Simulation summary

[DD-RSH-CAM] CdO₆Sc₂Sn (space group No. 146), on the lattice of MgSc2SnO6: calculated E_gap = 5.7 eV
[WC] BaZn2O3 (space group Immm), on the lattice of SrZn2O3: calculated E_gap = 1.7 eV
[DFT-PBEsol] stannite-type CdCu₂SiTe₄, +1.2% biaxial strain in the (110) plane: calculated E_gap = 0.3 eV
[HISS] Nb₁₀Pb₇ (space group No. 162): calculated E_gap = 0.0 eV
[AM05] Au₆InSn (space group No. 65), +2.25% shear strain between [100] and [010]: calculated E_gap = 0.0 eV
[DFT-PBEsol] NbW2CN2 (space group Amm2), -3% uniaxial strain along [100], other dimensions held: calculated E_gap = 0.0 eV
[DFT-r2SCAN] P₄Sc₅Se (space group No. 166): calculated E_gap = 0.0 eV
[rMS-RPBEl] CoFeTi₂ (space group No. 123): calculated E_gap = 0.0 eV
[DFT-HSE06] SrCaF4 (space group P4/mmm), -1% biaxial strain in the (001) plane: calculated E_gap = 9.1 eV
[SOGGA11] Co₂Fe₅Ni (space group No. 139): calculated E_gap = 0.0 eV
[DFT-HSE06] Ge₉Sn (space group No. 82), +1.6% biaxial strain in the (001) plane (remark: doubtful): calculated E_gap = 0.2 eV; vs experimental value: Ge0.9Sn0.1 (alloy, Fd-3m): smallest direct gap = 0.53 eV (film, 59 nm, 82 K, photovoltage spectroscopy)
[HSE06+D3(BJ)] Sn2S3Se (space group C2/m), +2% biaxial strain in the (001) plane: calculated E_gap = 1.6 eV
[WC] CaGeNaTl (space group No. 216), on the lattice of NaCaTlSn: calculated E_gap = 0.0 eV
[MGGAC] Sc3CoCu2 (space group P4/mmm), on the lattice of Sc3CoAu2: calculated E_gap = 0.0 eV
[DFT-PBEsol] Bi₂Ca₂SeSr₂ (space group No. 139), at 1 GPa: calculated E_gap = 0.5 eV
[HISS] HfPd₂Se₆ (space group No. 12), +1% biaxial strain in the (010) plane: calculated E_gap = 0.6 eV
[r²SCAN0] Na2SrSe2 (space group P-3m1), -2% biaxial strain in the (11-20) plane: calculated E_gap = 4.4 eV
[mBJ+SOC] MoO₆W (space group No. 99), -2.4% uniaxial strain along [110]: calculated E_gap = 1.1 eV
[DFT-HSE06] carbon diselenide (CSe₂) (space group No. 64), at 4.5 GPa: calculated E_gap = 1.6 eV
[HSE12] AsIn₄Sb₃ (space group No. 25): calculated E_gap = 0.3 eV
[DFT-r2SCAN] La₂Pd₂Sn (space group No. 127), on the lattice of U2Pd2Sn: calculated E_gap = 0.0 eV
[HISS] CoSe₅Ta (space group No. 63), +0.75% uniaxial strain along [100]: calculated E_gap = 0.0 eV
[LDA (VWN)] Nb7Ge (space group I4/mmm): calculated E_gap = 0.0 eV
[SCAN0] CdHfO₅Si (space group No. 15): calculated E_gap = 5.5 eV
[GW (G0W0@r²SCAN)] delafossite CuO₂Sc (space group No. 166): calculated E_gap = 3.4 eV; vs experimental value: optical gap = 3.88 eV (3-layer polytype, powder, UV-vis absorption spectra)
[MN15] MgTe₆Zn₅ (space group No. 156): calculated E_gap = 3.3 eV
[TASK] F₈InLi₂Ni (space group No. 65): calculated E_gap = 0.5 eV
[DFT (LDA)] PtS₈SnTi₂ (space group No. 10), +1% biaxial strain in the (001) plane: calculated E_gap = 0.0 eV
[MS-PBEl] Cr2B (space group I4/mcm), -1% biaxial strain in the (001) plane: calculated E_gap = 0.0 eV; vs experimental value: unstrained Cr2B (tetragonal, I4/mcm): band gap = 0 eV (metallic, no gap)
[DFT-HSE06] In₂MgSe₂Te₂ (space group No. 5), -3.6% biaxial strain in the (001) plane, other dimensions held: calculated E_gap = 1.8 eV
[vdW-DF-C09] Bi₂GeTe₄ (space group No. 166), +2% biaxial strain in the (10-10) plane, other dimensions held: calculated E_gap = 0.5 eV; vs experimental value: unstrained Bi2GeTe4 (R-3m): band gap = 0.18 eV
[mTASK] C₃H₇NO₂Te (space group No. 19): calculated E_gap = 4.8 eV